We ran rSCAN on sulvanite-type copper tantalum sulfide and found that its calculated bandgap energy is 2.07 eV. In experiments on Cu3TaS4 (P-43m), the band gap is 2.75 eV (sulvanite).

We ran LAK on tetragonal RuMoNiSi6 in I4mm (under an applied pressure of 4.5 GPa) and found that its calculated bandgap energy is 0.00 eV.

When monoclinic CdZnNb2S7 in C2 is calculated with HSE06@PBE, the calculated bandgap energy is 1.64 eV.

We ran LAK on cubic lead fluoride (under biaxial strain of +3% in the (111) plane, other dimensions fixed) and found that its calculated bandgap energy is 4.99 eV. In the lab, unstrained PbF2 (CaF2 type, Fm-3m) shows a band gap of 5.0 eV (approximate).

We ran RPBE on tetragonal tantalum arsenide in I41md and found that its calculated bandgap energy is 0.00 eV.

We ran PBE0 on trigonal HfSnS4 in P-3m1 and found that its calculated bandgap energy is 2.45 eV.

We ran HSE06@PBE on hexagonal WMo3S8 in P-6m2 (+0.75% [11-20] uniaxial strain) and found that its calculated bandgap energy is 1.25 eV.

We ran HSE06@PBE on monoclinic Ge3Si3N8 in C2 (ε = -4.5% along [001], all other strain components zero) and found that its calculated bandgap energy is 4.61 eV.

When orthorhombic SrZrSi2 in Amm2 (under biaxial strain of +1% in the (001) plane, other dimensions fixed) is calculated with GGA-PBEsol, the calculated bandgap energy is 0.00 eV.

When rhombohedral Li4Tl2CTe in R-3m is calculated with GGA-PBE, the calculated bandgap energy is 0.00 eV.

When h-MgO in P63/mmc is calculated with HSE06@PBE, the calculated bandgap energy is 4.87 eV. Measurements on MgO (Fm-3m) find a band gap of 7.8 eV.

When tetragonal SrCdO2 in P4/mmm is calculated with rVV10, the calculated bandgap energy is 0.00 eV.

When orthorhombic Hf3ZrO8 in Pmm2 (under biaxial strain of +2.25% in the (100) plane) is calculated with PBE0@PBE, the calculated bandgap energy is 7.02 eV.

When α-tantalum (under biaxial strain of +3% in the (110) plane) is calculated with DFT-LDA, the calculated bandgap energy is 0.00 eV. As measured, unstrained Ta (Im-3m) has a band gap of 0 eV (a metal, no gap).

When zinc-blende GaAs in F-43m is calculated with HSE03, the calculated bandgap energy is 1.23 eV. In experiments on GaAs (F-43m), the band gap is 1.35 eV (cubic).

When cubic magnesium peroxide in Pa-3 (under biaxial strain of +1% in the (110) plane, other dimensions fixed) is calculated with HSE06@PBE, the calculated bandgap energy is 6.49 eV. As measured, MgO2 (Pa-3) has an optical gap of 4.41 eV (nanostructure, UV-Vis absorption).

When cubic double perovskite Ba2BiSbO6 (under biaxial strain of -1.2% in the (001) plane) is calculated with GGA-PBE, the calculated bandgap energy is 1.62 eV.

We ran GGA-PBE on monoclinic CoNiB2 in P21/m and found that its calculated bandgap energy is 0.00 eV.

We ran GGA-PBE on tetragonal Sr2HfRuO6 in I4/m ([110], [001] shear strain component = +2.25%) and found that its calculated bandgap energy is 0.00 eV.

When monoclinic In2GaAlS6 in Cm is calculated with HSE06@PBE, the calculated bandgap energy is 1.90 eV.

We ran HSE on rhombohedral BaAl2HfO6 in R32 and found that its calculated bandgap energy is 4.72 eV.

We ran HSE06@PBE on monoclinic In2Ga3Al3N8 in Pm (ordering with Pm symmetry, 67% of pairs unlike) and found that its calculated bandgap energy is 2.23 eV.

When rock-salt zinc oxide in Fm-3m (+2% [110] uniaxial strain) is calculated with GGA-PBEsol (remark: doubtful), the calculated bandgap energy is 0.72 eV. In the lab, unstrained ZnO (wurtzite, P63mc) shows a band gap of 3.35 eV (300 K, direct).

When Lu2SiGe in Pmn21 (on the lattice of Ce2SiGe) is calculated with GGA-PBE, the calculated bandgap energy is 0.00 eV.

We ran HSE06@PBE on monoclinic H2CdSnO4 in Pm and found that its calculated bandgap energy is 2.73 eV.

We ran HSE06@PBE on orthorhombic Ga3Al2As5 in Imm2 and found that its calculated bandgap energy is 1.76 eV. In experiments on Al0.40Ga0.60As (alloy, F-43m), the band gap is 1.92 eV (film, 296 K, band-edge photoluminescence peak energy, composition by AES).

We ran B3LYP on rhombohedral Ca2HfZrS6 in R3 (under an applied pressure of 8 GPa) and found that its calculated bandgap energy is 2.74 eV.

When monoclinic Cd2Sn2S3Se in Cm (under an applied pressure of 4 GPa) is calculated with GGA-PBEsol, the calculated bandgap energy is 0.00 eV.

We ran PBE0 on trigonal ZrSnSe4 in P-3m1 (under biaxial strain of -2% in the (0001) plane) and found that its calculated bandgap energy is 1.41 eV.

When vacancy-ordered double perovskite rubidium hexabromostannate in Fm-3m is calculated with HSE06@PBE, the calculated bandgap energy is 2.21 eV.

When tetragonal PbOS in P4/nmm is calculated with PBE+D3(BJ), the calculated bandgap energy is 0.00 eV.

When trigonal GaBBi2 in P3m1 (under biaxial strain of +1.6% in the (0001) plane) is calculated with r2SCAN+rVV10, the calculated bandgap energy is 0.00 eV.